Computed values

crystal  symmetry  method  shear modulus [GPa]  Young's modulus (Y) [GPa]  lab value
Ni3CoFe  P4/mmm  r²SCAN  102  263  -
β-Ge3N4  P63/m  r²SCAN  88  230  Ge3N4 (Fd-3m): shear modulus 188 GPa (laser ultrasonics)